Computed values

With r²SCAN+D3(BJ), we obtain for Mg substituting for In in Bi2Te3-type In2Te3 (R-3m) (1 in 14) a unit cell dimension a of 4.274 Å, a cell length c of 28.92 Å, a mean dopant-site bond length (CN = 6) of 2.969 Å and a volume change per atom of -1.056 %.
Calculations on Bi₃O₅ (P1̄, triclinic) with HSE yield a unit cell dimension a of 5.762 Å, a b lattice parameter of 6.694 Å and a cell length c of 8.082 Å.
With r²SCAN, we obtain for Fe substituting for Si in alpha-cristobalite SiO2 (P41212) (25% Fe) a unit cell dimension a of 4.897 Å, a cell length c of 7.136 Å, a mean dopant-site bond length (CN = 4) of 1.774 Å and a volume change per atom of -1.273 %.
Calculations on Pb substituting for Ag in Y4Ag (I4/m) (1 in 5) with r²SCAN yield a unit cell dimension a of 8.974 Å, a cell length c of 3.714 Å, a mean dopant-site bond length (CN = 8) of 3.228 Å and a volume change per atom of 1.393 %.
Calculations on Ta₂MoGa₂ (P4/mbm, tetragonal) with r²SCAN yield a unit cell dimension a of 6.727 Å, a cell length c of 3.532 Å, a volumetric mass density of 12.41 g/cm3, a ⟨dNN⟩ of 2.535 Å and a min. internuclear distance of 2.433 Å.
Calculations on S-site As in CdZn₃S₂Te₂ (P4̄m2, tetragonal) (1 in 8) with r²SCAN yield a unit cell dimension a of 4.122 Å, a cell length c of 11.92 Å, a mean dopant-site bond length (CN = 4) of 2.400 Å and a volume change per atom of 0.573 %.
Calculations on FeGa (R3̄m, rhombohedral) with r²SCAN yield a unit cell dimension a of 12.46 Å and a cell length c of 7.699 Å. Experimentally, it has a = 12.437, c = 7.764 Å (diffraction).
With r²SCAN, we obtain for V₅MnRu₄ (P4/mmm, tetragonal) a unit cell dimension a of 2.954 Å, a cell length c of 14.88 Å, a volumetric mass density of 9.131 g/cm3, a ⟨dNN⟩ of 2.545 Å and a min. internuclear distance of 2.488 Å.